Calculated properties

Crystal  Space group  System  measured  Method  Remark  Average volume per atom [Å^3/atom]
Sn2SSe  No. 31  -  -  r2SCAN+rVV10  -  26
Ta2VFeCo2  No. 12  -  -  MACE-MPA-0 (machine-learned potential)  -  13
Fr2AgAsCl6  No. 225  -  -  PBEsol+SOC  -  28
B2 PdCu  No. 221  -1% biaxial strain in the (111) plane  unstrained PdCu (Pm-3m): volume = 13.34 Å³/atom (diffraction)  TM  -  13
Mg6AlIn  No. 123  -  -  OFR2  -  21
MgHfZrIn3  No. 139  -  -  OFR2  -  21
Sc3Al2AgSe8  R3m  -  -  DFT-HSE06  -  24
alpha-PbO2-type tin(IV) oxide  -  -  SnO2 (P42/mnm): volume = 11.92 Å³/atom (diffraction)  rev-vdW-DF2  -  12
Na2AgAsTe4  No. 82  -  -  BEEF-vdW  -  34
Cu5In  No. 12  +3% biaxial strain in the (001) plane  -  DFT-r2SCAN  -  13
Na2BaSnO4  I-42m  -  -  DFT-PBEsol  -  16
Cs2WO4  I-42m  -  -  DFT-PBEsol  -  32
MgNi2Sb  Immm  -  MgNi2Sb (Fm-3m): volume = 13.84 Å³/atom (diffraction)  DFT-PBEsol  -  14
CuHg2GaS4  No. 121  -  -  DFT-PBEsol  -  22
SrGaSi  No. 47  -  -  DFT-r2SCAN  -  24
CsAgH4N2  No. 6  -  -  DFT-PBEsol  -  13
tetragonal barium tungsten oxide  -  at 4.5 GPa  -  DFT-r2SCAN  -  16
RbK3Ag4Se4  I4mm  -  -  DFT-PBEsol  -  26
GeSi3  No. 148  -0.5% biaxial strain in the (0001) plane  -  Tersoff (force field)  -  19
RbTlSb2S4  No. 5  -  -  DFT-HSE06  doubtful: it relaxed to a cell whose proportions differ from the given one's by over 8%  32
HfNbRuZn  No. 139  -  -  DFT-r2SCAN  -  17
L12 PtCu3  -  +2.4% biaxial strain in the (001) plane  -  DFT-r2SCAN  -  13
Zr3As2O3  No. 63  -  -  SevenNet-l3i5 (machine-learned potential)  -  19
A15 W3Si  No. 223  -  -  AM05  -  14
Cs3In2I5  No. 12  -  -  DFT-PBEsol  -  48
Li2CdI4  No. 111  -1.2% biaxial strain in the (001) plane  -  DFT-r2SCAN  -  37
Sn3WSSe7  No. 6  -  -  r2SCAN+rVV10  -  25
CsNaS  No. 166  -  CsNaS (P4/nmm): volume = 30.43 Å³/atom (diffraction)  PET-OMAD-S (machine-learned potential)  -  33
Se2S  C2  -  -  optPBE-vdW  doubtful: it relaxed to a cell whose proportions differ from the given one's by over 8%  27
B2 iron monosilicide  -  -  -  PET-MAD-S 1.6 (machine-learned potential)  -  10
NaBiSeTe  R3m  -  -  DFT-HSE06  -  30
Bi4Se3O4  No. 38  -1.2% biaxial strain in the (010) plane  -  DFT-r2SCAN  -  20